When alpha-Ge3N4 (biaxially strained by +2% in the (0001) plane) is calculated with PET-OMat-S (machine-learned potential), the volume is 13.1 Å³ per atom.

We ran MACE-MPA-0+D3(BJ) (machine-learned potential) on InAlO3 [No. 160] and found that its elastic constant C11 is 210.0 GPa, its elastic constant C12 is 201.3 GPa, its elastic constant C13 is 121.5 GPa, its elastic constant C33 is 229.9 GPa and its elastic constant C44 is 60.43 GPa.

We ran PBE+U on EuInAlO4 [No. 5] and found that its lattice constant a is 9.377 Å, its lattice constant b is 5.526 Å, its lattice constant c is 8.991 Å and its β of the conventional cell is 95.50 °.

We ran MACE-MPA-0 (machine-learned potential) on Cr3FeSi4 [R3] and found that its shear modulus (Hill average) is 106.2 GPa, its Young's modulus (Hill average) is 263.1 GPa, its elastic constant C11 is 323.3 GPa, its elastic constant C12 is 102.5 GPa, its elastic constant C13 is 98.30 GPa and its elastic constant C33 is 269.4 GPa.

We ran PBE0 on KScBr4 [No. 65] ([001]–[100] shear strain: +3%) and found that its calculated smallest direct gap is 4.522 eV.

We ran GGA-PBEsol on KLaSiS4 [No. 11] (-1.5% uniaxial deformation along [100]) and found that its electron effective mass is 1.35 electron masses.

When Pb2HfSnO6 [P4/mmm] (at 5 GPa) is calculated with mBJ, the calculated smallest direct gap is 3.597 eV.

We ran WC on Mg14ZnAl [Amm2] (remark: doubtful: it includes the strain energy of another functional's geometry) and found that its formation energy is 0.01 eV per atom.

When CaF2-type NiSi2 (-4.5% uniaxial deformation along [001], cell otherwise fixed) is calculated with GFN1-xTB (tight binding) (remark: without LO-TO splitting), the highest zone-center phonon is 281 cm⁻¹.

When Cd2MgMoO6 [No. 87] is calculated with PET-OMat-S (machine-learned potential), the lowest optical phonon at the zone centre (negative if imaginary) is -155.9 cm⁻¹.

We ran PBE+D3(BJ) on Li2CaSnO4 [P-3m1] and found that its formation energy is -2.00 eV per atom.

When ZrGeO4 [No. 65] (+1% uniaxial deformation along [100]) is calculated with GGA-PBEsol, the energy relative to the unstrained cell is 1.010 meV/atom and the uniaxial stress, positive in tension is 3.271 GPa.

When Ru4Ge3Si [No. 146] is calculated with PET-OMat-S (machine-learned potential) (remark: without LO-TO splitting), the highest zone-center phonon is 396 cm⁻¹.

When rutile NbO2 is calculated with PW91, the volume is 12.0 Å³ per atom. Experiment gives NbO2 (I41/a) a volume of 11.69 Å³/atom (diffraction).

When BaSrHfSnO6 [No. 216] is calculated with LAK, the hole mass (harmonic mean over directions) is 1.233 m_e.

When Ba [Im-3m] is calculated with PET-OMAD-S (machine-learned potential), the volume is 58.4 Å³ per atom. In experiments on it, the volume is 63.44 Å³/atom (300 K, diffraction).